Calculated properties

Compound & Space group & Case & Method & Remark & Result & observed \\
\hline
Al3 In2 P4 Sb1 & #8 & - & DFT (PBEsol) & - & formation energy -0.3 eV per atom & - \\
C$_{5}$H$_{5}$NO$_{3}$S & #14 & pressure: 2 GPa & r²SCAN+D3(BJ) & - & volume 9 Å³ per atom & C5H5NO3S (P21/c) at ambient pressure: volume 10.26 Å³/atom (298 K, diffraction) \\
C1 Se2 & #136 & starting from the P42/mnm structure & evGW0+BSE & - & binding energy of the lowest direct exciton 2.227 eV; refractive index at 589 nm with excitons 1.892 & - \\
Hf1 N4 Ti2 V1 & #160 & +1.5% equibiaxial strain in (0001) & DFT (r2SCAN) & - & density of states within about 0.2 eV of the Fermi level 0.501 states/eV per atom; energy relative to the unstrained cell 7.017 meV/atom; mean in-plane stress, positive in tension 7.823 GPa & - \\
1T-HfSe$_{2}$ & #164 & uniaxial strain ε = +1.5% along [0001] & vdW-DF2 & - & hole mass (harmonic mean over directions) 0.282 m_e; energy relative to the unstrained cell 0.481 meV/atom; uniaxial stress, positive in tension 0.380 GPa & - \\
Co5 Ti1 & #216 & - & vdW-DF-cx+SOC & doubtful & density of states within about 0.2 eV of the Fermi level 1.282 states/eV per atom; largest spin moment on one atom 1.668 μB; largest orbital moment on one atom, in size 0.088 μB & - \\
S6 Se1 Sn2 Ta2 Te1 & #8 & - & hybrid DFT (HSE06) & - & volume 28 Å³ per atom & - \\
Ge1 I6 Pb2 & #166 & - & rev-vdW-DF2 & - & elastic constant C13 9.12 GPa; elastic constant C33 20.06 GPa; elastic constant C44 6.84 GPa; Poisson's ratio (Hill average) 0.280 & - \\
Pd3Cu3Au2 & Cmmm & +1% biaxial strain in the (001) plane & DFT (r2SCAN) & - & longest distance from Cu to its first shell of neighbours 2.822 Å; strain normal to the (001) plane -1.478 % & - \\
Ir1 Pd1 Pt2 Si4 & #6 & -2.4% uniaxial deformation along [001], cell otherwise fixed & PET-OMAD-S (machine-learned potential) & - & energy relative to the unstrained cell 8.188 meV/atom; uniaxial stress, positive in tension -7.608 GPa & - \\
S3 Sn1 Sr2 & #15 & - & hybrid DFT (HSE06) & - & formation energy -1.7 eV per atom & - \\
ordered Hf$_{0.5}$Zr$_{1.5}$Co & #227 & - & DFT (PBE) & - & largest spin moment on one atom 0.000 μB & - \\